Simulation summary

gamma-Au9In4, biaxial ε∥ = -1.5%, (001) plane | PET-OMat-S (machine-learned potential) | cell volume per atom 19.5 Å^3/atom [expt.: unstrained Au9In4 (P-43m): volume 18.34 Å³/atom (diffraction)]
Y3Pt2Hg3 (space group P-62m) | SevenNet-0 (machine-learned potential) | B0 78 GPa